Computed values

| formula | space group | system | method | remark | ω_max(Γ) [cm-1] | expt. |
|---|---|---|---|---|---|---|
| LaScTa2O8 | C2 | - | DFT-PBEsol | without LO-TO splitting | 789 | - |
| YScO2 | R-3m | at 12 GPa | SevenNet-0 (machine-learned potential) | without LO-TO splitting | 689 | - |
| InB3Sb4 | Cm | - | PET-OMat-S (machine-learned potential) | without LO-TO splitting | 545 | - |
| ZnS | P3m1 | +2% biaxial strain in the (11-20) plane | DFT-r2SCAN | without LO-TO splitting | 331 | unstrained ZnS (F-43m): highest zone-centre phonon = 277 cm⁻¹ (Raman scattering at room temperature) |